SrAu2 (Imma): calculated and measured properties

### Volume
| source | value | notes |
|---|---|---|
| lab | 24.15 Å³/atom | diffraction |
| PBE | 25.47 Å³/atom | calculated |
| LDA | 22.89 Å³/atom | calculated |
| r2SCAN | 24.71 Å³/atom | calculated |
| r2SCAN+rVV10 | 24.1 Å³/atom | calculated |